First-principles data

3R-MoSe2, -1% uniaxial strain along [11-20] / HSE06+D3 (remark: without LO-TO splitting) / top optical phonon 372 cm-1; vs measured: MoSe2 (bilayer, P63/mmc): highest zone-centre phonon = 354 cm⁻¹ (few layers, 2 layers, 4 K, near-resonant Raman)
Bi2Sb4O8Se [P-1], on the lattice of Bi2Sb4O8S / r2SCAN meta-GGA / lowest optical phonon at the zone centre (negative if imaginary) 49.85 cm⁻¹
SO3 [P21/c], +1.5% shear strain between [001] and [010] / DD-RSH-CAM / calculated smallest direct gap 11.01 eV
Lu2BiAsO8 [C2], -2.4% biaxial strain in the (001) plane / r2SCAN meta-GGA / volume 11.7 Å³/atom
L12 NbIr3, +3% uniaxial strain along [111], other dimensions held / DFT-LDA / density of states within about 0.2 eV of the Fermi level 0.431 states/eV per atom / mean Fermi velocity 5.796 10⁵ m/s
SrCuGe3 [I4mm] / SevenNet-0 (machine-learned potential) / bulk modulus 61 GPa
Cu2Al2SeS3 [C2] / optB88-vdW+U / hole mass (harmonic mean over directions) 0.595 m_e
zinc mercury tungsten oxide (Zn3HgW2O8) [P1], +1.2% uniaxial strain along [001] / r2SCAN meta-GGA / longest distance from Hg to its first shell of neighbours 2.430 Å / mean transverse strain -0.286 %
tin platinum selenide (SnPt2Se6) [R-3] / DFT-LDA (remark: doubtful: it includes the strain energy of another functional's geometry) / energy of formation -0.39 eV/atom
ordered In0.2Ga0.8Sb [R3m] / PBE0 / calculated smallest direct gap 0.988 eV
sodium indium sulfide (NaInS2) [C2] / DFT-LDA (remark: doubtful: it includes the strain energy of another functional's geometry) / energy of formation -0.92 eV/atom
magnesium lead oxide (MgPb3O4) [P-43m] / MACE-MPA-0 (machine-learned potential) / lowest optical phonon at the zone centre (negative if imaginary) -66.73 cm⁻¹
intermetallic Pt2CuAl [P4/mmm] / DFT (PBEsol) / density of states within about 0.4 eV of the Fermi level 0.213 states/eV per atom
NbSi5C6 [P3m1] / MS-PBEl / energy of formation -0.11 eV/atom
Hg3Ga3Te2SeI3 [P31m] / BLYP+D3 / volume 33.5 Å³/atom
BaZnSi [P-6m2] / HSE06 hybrid DFT (remark: without LO-TO splitting) / top optical phonon 260 cm-1